crystal	space group	system	method	remark	volume [Å³ per atom]	measured
Ru	Fm-3m	-	CHGNet 0.3.0 (machine-learned potential)	-	14.0	Ru (P63/mmc): volume = 13.55 Å³/atom (diffraction)
Se	No. 51	-	DFT-PBEsol	-	22.1	Se (P21/c): volume = 29.25 Å³/atom (150 K, diffraction)
1T-NbTe2	P-3m1	+3% biaxial strain in the (0001) plane	PBE+D3(BJ)	-	26.1	unstrained NbTe2 (C2/m): volume = 26.20 Å³/atom (diffraction)
GaAlP2	No. 156	-	GFN1-xTB (tight binding)	-	21.9	-
rhombohedral CsGeI3	-	-	DFT (r2SCAN)	-	44.2	volume = 42.79 Å³/atom (293 K, diffraction)
1T-TaS2	P-3m1	-	DFT (LDA)	-	17.7	TaS2 (Fmm2): volume = 35.06 Å³/atom (diffraction)
SiGe3	No. 156	-	DFT-PBE	-	23.0	-
KLiO8I2	No. 166	at a pressure of 2.5 GPa	DFT-PBEsol	-	14.5	-
PbZnSTe	No. 123	at a pressure of 1.5 GPa	DFT (r2SCAN)	-	25.0	-
GeSi4C5	R3m	-	DFT-PBEsol	-	10.6	-
Sc2Sn2O7	No. 227	-	DFT-PBE	-	12.1	-
Sn4C3Ge	P3m1	-0.75% uniaxial strain along [0001]	rev-vdW-DF2	-	19.0	-
RbAu3Se2	No. 164	ε_[0001] = -0.75%, uniaxial	DFT-PBE	-	32.0	unstrained RbAu3Se2 (P-3m1): volume = 28.17 Å³/atom (diffraction)
InAlN2	No. 156	ε_[0001] = +0.5%, uniaxial	SevenNet-l3i5 (machine-learned potential)	-	13.3	-
MgLa2O4	I4/mmm	-	SevenNet-0 (machine-learned potential)	-	13.8	-
CdZnMo2O8	No. 3	biaxial ε_∥ = +0.8%, (100) plane	DFT-PBEsol	-	11.7	-
Ca2PbF6	No. 164	biaxial ε_∥ = -0.5%, (11-20) plane	SevenNet-0 (machine-learned potential)	-	15.1	-
θ-TaN	P-6m2	-1.5% biaxial strain in the (0001) plane	DFT (r2SCAN)	-	10.6	unstrained TaN (P-6m2): volume = 10.78 Å³/atom (diffraction)
KZnErH6	No. 156	-	DFT-PBEsol	not the ground state	9.9	-
KYIn2As2	Pmm2	at 3 GPa	DFT (LDA)	-	24.4	-
GaIn2	No. 139	-	DFT-PBEsol	-	22.8	-
cementite (Fe3C)	No. 62	ε_[001] = -2%, uniaxial	SevenNet-0 (machine-learned potential)	-	9.4	unstrained Fe3C (Pnma): volume = 9.66 Å³/atom (40 K, diffraction)
AuCu2In	No. 216	-	DFT-PBE	-	16.1	-
ZrN	No. 194	-	MACE-MPA-0 (machine-learned potential)	-	12.3	ZrN (Fm-3m): volume = 11.99 Å³/atom (diffraction)